With PET-OMAD-S+D3(BJ) (machine-learned potential), we obtain for Al3PSb2 (I-4m2, tetragonal) (biaxially strained by +1% in the (110) plane) an average lattice thermal conductivity at room temperature of 21.16 W/(m K), an in-plane (⊥ c) lattice thermal conductivity at room temperature of 23.54 W/(m K) and a mean phonon thermal conductivity κph at room temperature, excluding phonon-isotope scattering of 21.42 W/(m K).
With PBEsol+D3(BJ), we obtain for Na2La2SeS3 (Cm, monoclinic) a formation energy per atom of -2.02 eV/atom.
With vdW-DF3-opt1, we obtain for Hf4MoPd (P4/mmm, tetragonal) (using the Ti4MoPd cell parameters) a D(E) averaged from about 0.2 eV below to about 0.2 eV above EF of 0.911 states/eV per atom.
Calculations on CaIn2O4 (Fd-3m, cubic) with r²SCAN+rVV10 yield a calculated band-gap energy of 2.62 eV. In the lab, CaIn2O4 (Pnma) shows a band gap of 3.2 eV (powder, approximate, RuO2-loaded photocatalyst).
Calculations on Y4SiSeS2 (P2/m, monoclinic) with rSCAN (remark: doubtful: it includes the strain energy of another functional's geometry) yield a formation energy per atom of -1.94 eV/atom.
Calculations on NiSnO3 (R-3) (-2.25% uniaxial strain along [11-20], other dimensions held) with PBEsol+DMFT yield a largest lasting magnetic moment of any d shell in the paramagnetic regime of 1.885 μ_B and a max. instantaneous d moment of 1.916 μ_B.
Calculations on ZrTa2Nb3 (P4/mmm, tetragonal) with r2SCAN yield a D(E) averaged from about 0.2 eV below to about 0.2 eV above EF of 1.465 states/eV per atom, a Drude ħω_p (rms average over x, y and z) of 6.411 eV, a bare in-plane plasma frequency ωp,ab of 7.051 eV, a c-axis unscreened plasma energy of 4.886 eV, a direction-averaged resistivity scaling figure of merit (ρ0λ) of 5.685 10⁻¹⁶ Ω m² and a (ρλ)_ab of 4.746 10⁻¹⁶ Ω m².
With vdW-DF2, we obtain for MoF2Cl2 (P2/c) (at 4.5 GPa) a volume of 18.4 A^3/atom.
Calculations on Cu2CrInO4 (C2/m, monoclinic) with GW (G₀W₀@r²SCAN) (remark: not the ground state) yield a calculated band-gap energy of 1.87 eV.
With HSE12s, we obtain for AuSnSb (Pmn21) (on the lattice of NiSnSb) a D(E) averaged from about 0.2 eV below to about 0.2 eV above EF of 0.356 states/eV per atom.
Calculations on Sc2S2Te (Immm) with PBEsol on HSE06 bands + spin-orbit coupling yield an isotropic average of the electron mobility at room temperature of 56.14 cm²/(V s), an average in-plane electron mobility at room temperature (strain plane) of 63.61 cm²/(V s), an electron mobility μe normal to the strain plane at room temperature of 41.19 cm²/(V s), a p-type carrier mobility at room temperature (orientational average) of 148.2 cm²/(V s), an average hole mobility in the strained plane at room temperature of 90.45 cm²/(V s) and a hole mobility μh normal to the plane of strain at room temperature of 263.7 cm²/(V s).
With MACE-MPA-0+D3(BJ) (machine-learned potential), we obtain for tetragonal ZrO2 a volume of 11.5 A^3/atom. Measurements on it find a volume of 11.16 Å³/atom (diffraction).
With WC, we obtain for CaMgLaAg (F-43m, cubic) (remark: doubtful: it includes the strain energy of another functional's geometry) a formation energy per atom of -0.15 eV/atom.
With PET-MAD-S 1.6 (machine-learned potential), we obtain for WAgGa (P4/nmm, tetragonal) a volume of 16.1 A^3/atom.
With MACE-MPA-0 (machine-learned potential), we obtain for Sr2AuAs (R-3m, rhombohedral) a formation energy per atom of -0.91 eV/atom.
With r2SCAN, we obtain for Ir2CuZn3 (Cmmm, orthorhombic) a volume of 13.3 A^3/atom.
Calculations on Hf4ZnGa (I422, tetragonal) with PBEsol yield a D(E) averaged from about 0.2 eV below to about 0.2 eV above EF of 0.857 states/eV per atom, a VRH shear modulus G of 56.35 GPa, a VRH-averaged elastic modulus E of 146.4 GPa, a C11 of 198.4 GPa, a C12 of 73.78 GPa and a C13 of 98.43 GPa.
With r2SCAN, we obtain for Sr3PBr3 (Pm-3m, cubic) (remark: without LO-TO splitting) a highest optical phonon frequency at Γ of 194 cm-1.
Calculations on W2MoS6 (Cm, monoclinic) (biaxially strained by +1.2% in the (001) plane) with PET-OMat-S+D3(BJ) (machine-learned potential) (remark: without LO-TO splitting) yield a highest optical phonon frequency at Γ of 438 cm-1.
With r2SCAN, we obtain for Nb2PtAu (I4/mmm, tetragonal) a mass density of 14.35 g/cm^3, a mean nearest-neighbor separation of 2.828 Å, a unit cell dimension a of 3.999 Å, a lattice constant c of 8.364 Å and an average of the 12 shortest interatomic distances from the Au site of 2.871 Å.
With rev-vdW-DF2, we obtain for SiP (P63/mmc, hexagonal) a D(E) averaged from about 0.2 eV below to about 0.2 eV above EF of 0.208 states/eV per atom, an average vF of 10.09 10⁵ m/s and a ΔE relative to R-3m of 205.3 meV atom⁻¹.
With OFR2, we obtain for In4Ga2P3As3 (P3m1, trigonal) (P = 4 GPa) a volume of 23.6 A^3/atom.
With PBEsol, we obtain for CsAuH3 (I4/mmm, tetragonal) an electron band mass of 0.34 m_0.
With MACE-MPA-0 (machine-learned potential), we obtain for BaSrPb2O6 (I-42m, tetragonal) a volume of 15.8 A^3/atom.